We ran r2SCANh on cubic strontium fluoride (Fm-3m) and found that its isotropic shear modulus is 36.0 GPa, its isotropic Young's modulus is 93.2 GPa, its isotropic Poisson's ratio is 0.294, its elastic constant C11 is 129 GPa, its elastic constant C12 is 48.4 GPa and its elastic constant C13 is 48.4 GPa. Experimentally, it has a shear modulus of 34.6 GPa (300 K, Hill average of single-crystal elastic constants), a Young's modulus of 90 GPa (cubic, polycrystal, 293 K), a Poisson's ratio of 0.29 (cubic, 293 K, polycrystal average from single-crystal data), a C11 of 124 GPa and a C12 of 43.05 GPa (fluorite, single crystal, 300 K, ultrasonic).
When NaCl-type strontium oxide is calculated with DFT (LDA), the isotropic shear modulus is 64.1 GPa, the isotropic Young's modulus is 160 GPa, the isotropic Poisson's ratio is 0.245, the elastic constant C11 is 209 GPa, the elastic constant C12 is 52.2 GPa and the elastic constant C13 is 52.2 GPa. Experimentally, it has a shear modulus of 58.72 GPa (rock salt, single crystal, 300 K, Hill average from single-crystal constants, ultrasonic pulse), a Young's modulus of 143 GPa (cubic, polycrystal, 293 K, isotropic average from single-crystal data), a Poisson's ratio of 0.235 (isotropic average of measured elastic constants), a C11 of 173 GPa (NaCl type, single crystal, 298 K, adiabatic) and a C12 of 43.5 GPa (rock salt, single crystal).
We ran BLYP on cubic trivanadium silicide and found that its isotropic shear modulus is 32.4 GPa, its isotropic Young's modulus is 91.7 GPa, its isotropic Poisson's ratio is 0.414, its elastic constant C11 is 199 GPa, its elastic constant C12 is 166 GPa and its elastic constant C13 is 166 GPa. As measured, it has a Young's modulus of 213 GPa (ultrasonic), a Poisson's ratio of 0.298, a C11 of 233.6 GPa (A15, single crystal, 77 K) and a C12 of 120.9 GPa (A15, single crystal, 298 K).
We ran optB88-vdW on NbSe3 (P21/m) and found that its isotropic shear modulus is 23.7 GPa, its isotropic Young's modulus is 60.0 GPa, its isotropic Poisson's ratio is 0.268, its elastic constant C11 is 52.0 GPa, its elastic constant C12 is 18.3 GPa and its elastic constant C13 is 27.2 GPa. In experiments on NbSe3 (P21/m), the Young's modulus is 250 GPa (298 K, along chain axis, vibrating reed).
We ran HSE06+D3 on chromium germanium carbide MAX phase (P63/mmc) and found that its isotropic shear modulus is 105 GPa, its isotropic Young's modulus is 250 GPa, its isotropic Poisson's ratio is 0.195, its elastic constant C11 is 286 GPa, its elastic constant C12 is 105 GPa and its elastic constant C13 is 55.1 GPa. Experimentally, it has a shear modulus of 80 GPa (ultrasound), a Young's modulus of 245 GPa and a Poisson's ratio of 0.29 (ultrasound).
We ran DFT-PBE on rock-salt BaS (Fm-3m) and found that its isotropic shear modulus is 24.4 GPa, its isotropic Young's modulus is 61.3 GPa, its isotropic Poisson's ratio is 0.255, its elastic constant C11 is 89.9 GPa, its elastic constant C12 is 17.7 GPa and its elastic constant C13 is 17.7 GPa.
We ran revPBE on bcc chromium and found that its isotropic shear modulus is 122 GPa, its isotropic Young's modulus is 288 GPa, its isotropic Poisson's ratio is 0.182, its elastic constant C11 is 386 GPa, its elastic constant C12 is 33.2 GPa and its elastic constant C13 is 33.2 GPa. Measurements on Cr (Im-3m) find a shear modulus of 115 GPa (bcc, polycrystal), a Young's modulus of 279 GPa (293 K), a Poisson's ratio of 0.21 (293 K), a C11 of 350 GPa (single crystal, 293 K) and a C12 of 68 GPa (cubic, single crystal, 298 K, adiabatic).
When BaV6O11 (P63/mmc) is calculated with r2SCAN+D3, the isotropic shear modulus is 96.5 GPa, the isotropic Young's modulus is 251 GPa, the isotropic Poisson's ratio is 0.299, the elastic constant C11 is 358 GPa, the elastic constant C12 is 176 GPa and the elastic constant C13 is 129 GPa.
When orthorhombic zinc monoantimonide (Pbca) is calculated with optB86b-vdW, the isotropic shear modulus is 29.4 GPa, the isotropic Young's modulus is 74.0 GPa, the isotropic Poisson's ratio is 0.259, the elastic constant C11 is 86.2 GPa, the elastic constant C12 is 32.1 GPa and the elastic constant C13 is 32.3 GPa. In the lab, it shows a shear modulus of 32.2 GPa (at 300 K, from ultrasonic elastic constants), a Young's modulus of 80.6 GPa (single crystal, 300 K, Hill average of ultrasonic elastic constants) and a Poisson's ratio of 0.253 (single crystal, 300 K, Hill average of ultrasonic elastic constants).
When V2GeC (P63/mmc) is calculated with revTPSS, the isotropic shear modulus is 112 GPa, the isotropic Young's modulus is 283 GPa, the isotropic Poisson's ratio is 0.263, the elastic constant C11 is 309 GPa, the elastic constant C12 is 132 GPa and the elastic constant C13 is 150 GPa.
When half-Heusler CoZrSb is calculated with LAK, the isotropic shear modulus is 82.2 GPa, the isotropic Young's modulus is 204 GPa, the isotropic Poisson's ratio is 0.242, the elastic constant C11 is 276 GPa, the elastic constant C12 is 60.0 GPa and the elastic constant C13 is 60.0 GPa. Experiment gives it a Young's modulus of 207 GPa (half-Heusler, polycrystal, PEM).
When CrLiGe2O6 (P21/c) is calculated with PBE+U, the isotropic shear modulus is 56.0 GPa, the isotropic Young's modulus is 141 GPa, the isotropic Poisson's ratio is 0.256, the elastic constant C11 is 179 GPa, the elastic constant C12 is 75.8 GPa and the elastic constant C13 is 60.6 GPa.
When Cu2Y (Imma) is calculated with DFT (LDA), the isotropic shear modulus is 24.2 GPa, the isotropic Young's modulus is 67.3 GPa, the isotropic Poisson's ratio is 0.391, the elastic constant C11 is 159 GPa, the elastic constant C12 is 75.2 GPa and the elastic constant C13 is 109 GPa.
We ran RPBE on CsCl-type FeTi and found that its isotropic shear modulus is 96.3 GPa, its isotropic Young's modulus is 246 GPa, its isotropic Poisson's ratio is 0.274, its elastic constant C11 is 367 GPa, its elastic constant C12 is 88.6 GPa and its elastic constant C13 is 88.6 GPa. As measured, it has a C11 of 310 GPa (B2 (CsCl type), ultrasonic resonance and velocity) and a C12 of 86 GPa (B2 (CsCl type), ultrasonic resonance and velocity).
When uvarovite (Cr2Ca3Si3O12) is calculated with PBE0, the isotropic shear modulus is 96.4 GPa, the isotropic Young's modulus is 241 GPa, the isotropic Poisson's ratio is 0.249, the elastic constant C11 is 310 GPa, the elastic constant C12 is 85.3 GPa and the elastic constant C13 is 85.3 GPa. Experiment gives Cr2Ca3Si3O12 (Ia-3d) a shear modulus of 92 GPa (uvarovite garnet), a C11 of 304 GPa (uvarovite, garnet, single crystal, 298 K) and a C12 of 91 GPa (uvarovite, garnet, single crystal, 298 K).
When kalininite (zinc thiochromite) is calculated with vdW-DF2, the isotropic shear modulus is 39.2 GPa, the isotropic Young's modulus is 100 GPa, the isotropic Poisson's ratio is 0.278, the elastic constant C11 is 116 GPa, the elastic constant C12 is 54.9 GPa and the elastic constant C13 is 54.9 GPa.
When scheelite-type CaMoO4 (I41/a) is calculated with rev-vdW-DF2, the isotropic shear modulus is 38.5 GPa, the isotropic Young's modulus is 99.8 GPa, the isotropic Poisson's ratio is 0.295, the elastic constant C11 is 145 GPa, the elastic constant C12 is 62.4 GPa and the elastic constant C13 is 48.5 GPa. Experiment gives it a shear modulus of 39.9 GPa (powellite, single crystal, 298 K, isotropic average), a Young's modulus of 103 GPa, a Poisson's ratio of 0.29, a C11 of 144 GPa (powellite, single crystal, 298 K), a C12 of 65 GPa (powellite, single crystal, 298 K) and a C13 of 44.8 GPa (single crystal, 293 K).
We ran revPBE+D3 on zircon gadolinium vanadate and found that its isotropic shear modulus is 44.0 GPa, its isotropic Young's modulus is 118 GPa, its isotropic Poisson's ratio is 0.343, its elastic constant C11 is 230 GPa, its elastic constant C12 is 43.1 GPa and its elastic constant C13 is 79.3 GPa.
When β-silver iodide (P63mc) is calculated with OFR2, the isotropic shear modulus is 4.72 GPa, the isotropic Young's modulus is 13.5 GPa, the isotropic Poisson's ratio is 0.434, the elastic constant C11 is 39.1 GPa, the elastic constant C12 is 30.1 GPa and the elastic constant C13 is 31.1 GPa. Experimentally, AgI (P63mc) has a shear modulus of 4.39 GPa (wurtzite, 298 K, Hill average of measured single-crystal constants, ultrasonic pulse), a Young's modulus of 12 GPa (β), a Poisson's ratio of 0.4 (β), a C11 of 29.3 GPa (295 K), a C12 of 21.3 GPa (β, single crystal, 298 K, constant electric field) and a C13 of 19.6 GPa (wurtzite, 298 K).
When 1T-vanadium diselenide is calculated with PBE+D3, the isotropic shear modulus is 34.2 GPa, the isotropic Young's modulus is 82.3 GPa, the isotropic Poisson's ratio is 0.203, the elastic constant C11 is 142 GPa, the elastic constant C12 is 24.0 GPa and the elastic constant C13 is 22.3 GPa.
When zinc-blende aluminum phosphide is calculated with BLYP, the isotropic shear modulus is 49.8 GPa, the isotropic Young's modulus is 122 GPa, the isotropic Poisson's ratio is 0.229, the elastic constant C11 is 122 GPa, the elastic constant C12 is 51.8 GPa and the elastic constant C13 is 51.8 GPa.
We ran AM05 on hcp cobalt (P63/mmc) and found that its isotropic shear modulus is 125 GPa, its isotropic Young's modulus is 320 GPa, its isotropic Poisson's ratio is 0.282, its elastic constant C11 is 420 GPa, its elastic constant C12 is 190 GPa and its elastic constant C13 is 127 GPa. When it is measured, the shear modulus is 76.5 GPa, the Young's modulus is 213 GPa, the Poisson's ratio is 0.32 (single crystal, Voigt-Reuss average of measured single-crystal constants), the C11 is 307.1 GPa (hexagonal, single crystal, adiabatic), the C12 is 165 GPa (hcp) and the C13 is 103 GPa (hexagonal, single crystal, 298 K, adiabatic).
When L12 scandium trialuminide (Pm-3m) is calculated with r2SCAN+D3, the isotropic shear modulus is 84.2 GPa, the isotropic Young's modulus is 196 GPa, the isotropic Poisson's ratio is 0.165, the elastic constant C11 is 205 GPa, the elastic constant C12 is 43.9 GPa and the elastic constant C13 is 43.9 GPa. Experimentally, it has a shear modulus of 68 GPa, a Young's modulus of 164.2 GPa (polycrystal, ultrasonic pulse echo) and a Poisson's ratio of 0.201.
When ferroelectric lithium niobate is calculated with AM05, the isotropic shear modulus is 60.9 GPa, the isotropic Young's modulus is 153 GPa, the isotropic Poisson's ratio is 0.259, the elastic constant C11 is 188 GPa, the elastic constant C12 is 54.6 GPa and the elastic constant C13 is 62.2 GPa. Measurements on it find a shear modulus of 66.86 GPa (trigonal, single crystal, 298 K, Hill average of single-crystal constants, adiabatic, ultrasonic pulse), a Young's modulus of 170 GPa, a Poisson's ratio of 0.25, a C11 of 200 GPa (single crystal, constant electric field), a C12 of 55 GPa (single crystal, 298 K) and a C13 of 75 GPa (single crystal).